Calculated properties

* Ni3Si (Pm-3m): revTPSS magnetic moment per atom 0.00 μB per atom
* orthorhombic GdSi (#62): r2SCAN+D4 (remark: in its own antiferromagnetic order) magnetic moment per atom 0.00 μB per atom; vs measured: saturation moment per atom 3.65 μB (single crystal, in a saturating field, 4.2 K, pulsed-field magnetization up to 40 T)
* orthorhombic Eu3In2P4 (#58): vdW-DF-cx magnetic moment per atom 2.32 μB per atom
* orthorhombic NiSO4 (#63): revPBE+D3 (remark: D3 may have made this false; in its own antiferromagnetic order) magnetic moment per atom 0.00 μB per atom